DFT results

| Crystal | Space group | Case | lab value | Method | Remark | Theoretical energy band gap [eV] |
|---|---|---|---|---|---|---|
| ordered Si$_{0.5}$Sn$_{0.5}$ | Pnnm | (100) slab, 12.0 Å thick hydrogen-passivated film | - | HSEsol | - | 1.73 |
| In$_{2}$AlAsSb$_{2}$ | I-4m2 | (100) slab, 4.4 Å thick | - | MS-B86bl | - | 1.12 |
| Li$_{3}$YAs$_{2}$ | P-3m1 | (11-20) slab, 12.6 Å thick | - | HSEsol | - | 1.15 |
| Sc$_{6}$Se$_{2}$S$_{3}$ | C2/m | (010) slab, 5.5 Å thick | - | LDA | - | 0.00 |
| NaCdSbS$_{3}$ | C2/c | - | - | SOGGA | - | 1.23 |
| LiLuTe$_{2}$ | R-3m | (11-20) slab, 10.5 Å thick | - | HSE06 | - | 1.75 |
| MgZnSe2 | Pmn21 | (100) surface, 6.1 Å film | - | HSEsol | - | 3.25 |
| Sn4S3Se3Te2 | Pm | - | - | rev-vdW-DF2 | - | 0.00 |
| HfMoN$_{2}$ | Pnma | (010) slab, 4.5 Å thick | - | r²SCAN+SOC | - | 0.00 |
| Nb$_{6}$Mo$_{5}$Ge | Immm | (001) slab, 6.8 Å thick | - | HSE03 | - | 0.00 |
| Zr2I5Br | Amm2 | - | - | HSE12s | - | 0.63 |
| In4Al2P3Sb2As | R3 | - | - | HSE06 | - | 0.46 |
| 1T-niobium diselenide | - | - | NbSe2 (trigonal prismatic polymorph): band gap = 0 eV (a metal, no gap) | HSE06+D3(BJ) | - | 0.00 |
| Sc$_{4}$Ga$_{2}$O | I4/mmm | (100) slab, 6.3 Å thick | - | r2SCAN | - | 0.00 |
| CsNdS$_{2}$ | R-3m | (11-20) slab, 4.2 Å thick | - | r²SCAN+SOC | - | 1.60 |
| Pb$_{2}$CdSeTe$_{2}$ | C2/m | - | - | LDA | doubtful: the gap is so narrow that the bands may be crossed or inverted | 0.11 |
| CaPb | P4/mmm | (110) slab, 15.1 Å thick | - | r²SCAN+SOC | - | 0.00 |
| CuNiZn$_{2}$Ge | P2/m | - | - | r²SCAN+rVV10 | - | 0.00 |
| SrCaAuZn | Amm2 | - | - | r2SCAN | - | 0.00 |
| CaLa$_{2}$Zn | Immm | (001) slab, 18.4 Å thick | - | r²SCAN+SOC | - | 0.00 |
| Pd$_{2}$Cu | I4/mmm | - | - | r²SCAN+SOC | - | 0.00 |
| TaNbAgS$_{4}$ | P3m1 | 2D slab, 1-layer-thick film | - | HSE03+SOC | - | 0.00 |
| mercuric bromide | P-3m1 | 2D slab, N = 4 layers | bulk HgBr2 (Cmc21): band gap = 3.3 eV | HSE06+D3 | - | 2.79 |
| ordered InSe$_{0.5}$S$_{0.5}$ | P6$_{3}$mc | 2D slab, N = 4 layers | - | r²SCAN+D3(BJ)-ATM+SOC | - | 1.31 |